Task: estimate the LDA result for W2HfS2Se2Te2 (P3m1).
Answer: N(E) within ~0.2 eV of E_F 0.368 states/eV per atom

Task: estimate the r2SCAN result for Ca₂Fe₂N₃ (C2/m) (remark: doubtful).
Answer: E_form -0.50 eV/atom

Task: estimate the HSE06 result for delafossite YCuO₂ (R3̄m) (+2.4% biaxial (101̄0) strain at constant perpendicular cell length).
Answer: average nearest-neighbour interatomic distance 1.971 Å, shortest center-to-vertex distance in the O coordination polyhedron 1.862 Å and distance from O to its farthest first-shell neighbor 1.862 Å

Q: What does SevenNet-0 (machine-learned potential) give for Hf₂SnGeO₈ (Pmmn)?
A: The isotropic aggregate V_S is 3.386 km/s and the θ_D from elastic constants is 491.6 K.

Task: estimate the WC result for rhombohedral CoLa₂MnO₆.
Answer: net magnetic moment μ 0.60 μ_B/atom
Experimentally, CoLa2MnO6 (P21/c) has a saturation moment per atom of 0.568 μB (powder, 5 K, vibrating-sample magnetometry at 5 T).

Q: What does SevenNet-0+D3(BJ) (machine-learned potential) give for SrGdF5 (P4/mmm)?
A: The arithmetic mean of the Voigt and Reuss shear moduli is 42.03 GPa, the Young's modulus E in the Hill approximation is 108.5 GPa, the stiffness matrix element C11 is 175.2 GPa, the stiffness matrix element C12 is 48.18 GPa, the stiffness matrix element C13 is 62.98 GPa and the stiffness matrix element C33 is 99.58 GPa.

Q: What does SevenNet-l3i5 (machine-learned potential) give for Pb₃Mg₃S₂Se₄ (Cm)?
A: The arithmetic mean of the Voigt and Reuss shear moduli is 6.15 GPa, the Young's modulus E in the Hill approximation is 17.21 GPa, the ν_H is 0.400, the v_L (polycrystal) is 2.784 km/s, the isotropic aggregate V_S is 1.139 km/s and the θ_D from elastic constants is 121.7 K.

Task: estimate the PBEsol result for TiNbMn₂ (P4/mmm) (keeping the HfNbMn₂ lattice).
Answer: computed band-gap energy 0.00 eV